{"formula": "PtS₂", "sg": "P-3m1", "case": "+1.6% biaxial strain in the (0001) plane", "xc": "PET-MAD-S 1.6+D3(BJ) (machine-learned potential)", "remark": "doubtful: it relaxed to a cell whose proportions differ from the given one's by over 8%", "energy relative to the unstrained cell [meV/atom]": 5.453, "mean in-plane stress, positive in tension [GPa]": 2.968}
{"formula": "hexagonal WC", "case": "+1% biaxial strain in the (0001) plane", "xc": "GGA-PBE", "remark": "without LO-TO splitting", "top optical phonon [cm-1]": 595}
{"formula": "Zr2WMoS8", "sg": "P3m1", "case": "-1.5% uniaxial strain along [1-100]", "xc": "GFN1-xTB (tight binding)", "remark": "doubtful: it relaxed to a cell whose proportions differ from the given one's by over 8%", "volume [Å³/atom]": 19.1}
{"formula": "SiZrO4", "sg": "P21", "xc": "GGA-PBE", "volume [Å³/atom]": 10.3, "experimental value": "SiZrO4 (I41/amd): volume = 10.91 Å³/atom (diffraction)"}